We ran a Pourbaix diagram (r²SCAN+U, with tabulated energies of ions and oxides) on wolframite-type manganese molybdate and found that its maximum percentage of non-O, non-H atoms lost to dissolution or gas evolution at pH 0 from 1.23 to 1.8 V is 100 %, its volume ratio of oxygen-containing solid products to the parent phase at its least stable potential between 1.23 and 1.8 V at pH 0 is 0.0 and its max. ΔG_pbx (pH 0, 1.23 to 1.8 V) is 0.39 eV per atom.
When MnO6SrTe in P312 is calculated with a Pourbaix diagram (r²SCAN+U, with tabulated energies of ions and oxides), the maximum percentage of non-O, non-H atoms lost to dissolution or gas evolution at pH 0 from 1.23 to 1.8 V is 100 % and the volume ratio of oxygen-containing solid products to the parent phase at its least stable potential between 1.23 and 1.8 V at pH 0 is 0.0.